First-principles data

When BaAu$_2$Sn$_2$ (I4/mmm) is calculated with PBEsol, the single-crystal elastic constant C33 is 88.79 GPa, the single-crystal elastic constant C44 is 31.00 GPa, the Poisson's ratio (Hill) is 0.349, the polycrystalline P-wave velocity is 3.161 km s⁻¹, the aggregate shear-wave velocity V$_S$ is 1.523 km s⁻¹ and the Debye temperature derived from elastic moduli is 172.6 K. When SnGe$_4$Se$_4$Te (R3m) (biaxially strained by -0.75% in the (0001) plane) is calculated with LDA, the E$_{strained}$ − E$_{unstrained}$ is 0.852 meV/atom and the ⟨σ$_∥$⟩ (tension positive) is -0.799 GPa. We ran r2SCAN on Ca$_2$NiP (Amm2) and found that its density of states within about 0.2 eV of the Fermi energy is 0.633 states/eV per atom, its average electron speed at the Fermi level is 2.631 10⁵ m/s, its free-carrier plasma energy averaged over all directions is 2.635 eV and its direction-averaged resistivity scaling figure of merit (ρ$_{0λ}$) is 23.85 10⁻¹⁶ Ω m². We ran r2SCAN on Ge3SiO8 (Cmmm) and found that its bulk modulus B$_0$ is 266 GPa. We ran rVV10+SOC on VTe$_2$ (P6$_3$mc) and found that its magnetic moment per atom is 0.4 Bohr magnetons per atom. Experiment gives Cs2AgBiBr6 (double perovskite, Fm-3m) a band gap of 2.19 eV (earlier high-pressure experiment). We ran TASK on Cs2AgBiBr6 (Fm-3m) (at 1 GPa) and found that its calculated electronic band gap is 2.1 eV. We ran HSE06+BSE on InVO4 (Cmcm) and found that its lowest direct exciton binding energy is 1.076 eV, its excitation energy of the lowest-lying bright excitonic state is 3.705 eV and its BSE refractive index at 589 nm is 2.097. We ran HSE06 on Lu$_2$SbO$_2$ (I4/mmm) and found that its calculated electronic band gap is 0.0 eV. We ran PBEsol on ZnAg$_5$ (P4/mmm) and found that its lowest zone-center optical phonon frequency (negative if imaginary) is 61.36 cm-1, its phonon-limited in-plane resistivity ρ$_{ab}$ at 300 K is 3.111 uOhm cm, its phonon-limited electrical resistivity ρ$_c$ at 300 K is 2.997 uOhm cm, its total EPC strength λ is 0.194 and its electron mean free path (EMFP) at 300 K is 31.36 nm. When Ca$_2$Mn$_2$Rh$_2$As$_3$P (C2) is calculated with r2SCAN, the enthalpy of formation is -0.7 eV atom⁻¹. We ran LDA on MgCd$_3$Te$_4$ (C2/m) and found that its atomic volume is 26 A^3/atom. When TaN (P6$_3$/mmc) is calculated with LDA, the density of states within about 0.4 eV of the Fermi energy is 0.184 states/eV per atom. We ran HSE06 on AgIn$_2$BiS$_2$ (I$\bar{4}$m2) and found that its calculated electronic band gap is 0.0 eV. We ran HSE06+D3(BJ) on SeF4 (P21) (at 0.5 GPa) (remark: doubtful: it relaxed to a cell whose proportions differ from the given one's by over 8%) and found that its atomic volume is 16 A^3/atom. We ran PBEsol on MoV$_5$ (Cmmm) and found that its density of states within about 0.2 eV of the Fermi energy is 1.409 states/eV per atom, its free-carrier plasma energy averaged over all directions is 6.537 eV and its direction-averaged resistivity scaling figure of merit (ρ$_{0λ}$) is 5.063 10⁻¹⁶ Ω m². We ran WC on GeSi$_3$ (P$\bar{4}$m2) and found that its atomic volume is 21 A^3/atom. We ran BEEF-vdW on As$_2$O$_2$Se (I4/mmm) and found that its enthalpy of formation is -0.5 eV atom⁻¹. When BaCa$_2$SiO$_5$ (P$\bar{4}$2m) is calculated with LDA, the average electronic part of the relative permittivity is 3.487, the isotropically averaged refractive index n(λ → ∞) is 1.867 and the extraordinary minus ordinary refractive index is 0.001. When MoCu$_3$ (Pmmn) is calculated with PBEsol, the enthalpy of formation is 0.3 eV atom⁻¹. When PbCd$_5$Te$_2$S$_4$ (P1) is calculated with LDA (remark: doubtful: it includes the strain energy of another functional's geometry), the enthalpy of formation is -0.5 eV atom⁻¹. When InScO$_3$ (R32) is calculated with PBEsol, the atomic volume is 12 A^3/atom. We ran r2SCAN+D3(BJ)-ATM on LaAlB$_2$O$_6$ (R$\bar{3}$) and found that its ε$_s$ is 15. We ran r2SCAN on Zr2WSi6 (C222) and found that its ρ is 6.426 g cm⁻³, its nearest-neighbor distance averaged over all atoms is 2.582 angstrom, its lattice parameter a is 4.851 angstrom, its b is 8.513 angstrom, its c lattice constant is 6.692 angstrom and its average nearest-neighbor distance at the 10-coordinate W site is 2.733 angstrom. We ran r2SCAN-L on V$_7$Pt (Im$\bar{3}$m) and found that its density of states within about 0.2 eV of the Fermi energy is 1.030 states/eV per atom.